MoNiO6Te (P2_12_12) / rVV10 (remark: not the ground state) / volume: 13.3 Å³/atom
Au3InSn3 (R-3) / HSE06 / volume: 25.0 Å³/atom
Co5Sb2Y2 (P4/mmm) / r2SCAN (remark: doubtful) / volume: 17.6 Å³/atom
Ag2BaNb2O7 (I4/mmm) / LDA / volume: 13.7 Å³/atom
C10H10Cl2HgN6O2 (P-1), at 1.5 GPa / HSE06+D3 / volume: 10.3 Å³/atom; vs expt.: C10H10Cl2HgN6O2 (P-1) at ambient pressure: volume 11.54 Å³/atom (298 K, diffraction)
Fe2NiPt2Rh3 (Pmm2) / PBEsol / volume: 13.0 Å³/atom
Pb2SSe (P4/mmm) / OFR2 / volume: 27.2 Å³/atom
L12 Ni3Pt / LDA / volume: 11.3 Å³/atom
Au6CdMn (C2/m) / MACE-MPA-0 (machine-learned potential) / volume: 18.0 Å³/atom
B-tantala / HSE06 / volume: 12.0 Å³/atom; vs expt.: Ta2O5 (Pmmm): volume 12.73 Å³/atom (diffraction)
Ge3Pb (R3m) / PBEsol / volume: 27.1 Å³/atom
RhSn4 (P3_121), +2% biaxial strain in the (11-20) plane / PBEsol / volume: 23.3 Å³/atom
LiNaS4Sc2 (P3m1), -4.5% biaxial strain in the (0001) plane / PBEsol / volume: 17.5 Å³/atom
NbS (niobium monosulfide) (P-6m2) / PET-OMat-S (machine-learned potential) / volume: 15.8 Å³/atom; vs expt.: volume 15.55 Å³/atom (diffraction)
C3F6 (P-1) / r²SCAN+D3(BJ) / volume: 12.3 Å³/atom
TiIr (P4/mmm), -2.4% uniaxial strain along [001] / r2SCAN / volume: 14.8 Å³/atom; vs expt.: unstrained TiIr (P4/mmm): volume 14.74 Å³/atom (diffraction)
Mn2NiPd3 (C2/m), -0.8% uniaxial strain along [010] / optPBE-vdW / volume: 14.4 Å³/atom
S2TeY2 (P-3m1) / HSE06 / volume: 26.4 Å³/atom
B4CoNi7 (Amm2), -1% uniaxial strain along [001] / SevenNet-0 (machine-learned potential) / volume: 8.8 Å³/atom
Ta6MoW4Co (Imm2) / r²SCAN+rVV10 / volume: 16.2 Å³/atom
ZrAl2 (zirconium dialuminide) (P6_222) / rev-vdW-DF2 / volume: 19.2 Å³/atom
GeF4 (germanium tetrafluoride) (C2/c) / HSE06+D3 / volume: 15.7 Å³/atom; vs expt.: GeF4 (I-43m): volume 16.50 Å³/atom (diffraction)
CdLiYb (P-6m2), -1.5% uniaxial strain along [11-20] / r2SCAN / volume: 24.9 Å³/atom
PtPd2Tl (P4/mmm), -0.8% biaxial strain in the (001) plane / PET-OMAD-S (machine-learned potential) / volume: 16.1 Å³/atom
WRuCu (I4mm) / PBEsol / volume: 13.6 Å³/atom
rhombohedral LaAlO3 (R-3c) / CHGNet 0.3.0 (machine-learned potential) / volume: 11.1 Å³/atom; vs expt.: volume 10.85 Å³/atom (diffraction)
Ti5Te4 (I4/m) / PET-MAD-S 1.6 (machine-learned potential) / volume: 21.8 Å³/atom; vs expt.: volume 21.65 Å³/atom (diffraction)
HgAsN (P3m1) / PBEsol / volume: 17.6 Å³/atom
palmierite-type Ba3Nb2O8 / PET-OMat-S+D3(BJ) (machine-learned potential) / volume: 17.8 Å³/atom; vs expt.: volume 17.29 Å³/atom (diffraction)
CuAuInAlTe4 (I-4), -0.8% biaxial strain in the (110) plane / PBEsol / volume: 29.3 Å³/atom
Cu2CdSiSe4 (Ama2) / r2SCAN / volume: 22.9 Å³/atom
CuGaMn2 (F-43m) / r2SCAN / volume: 13.5 Å³/atom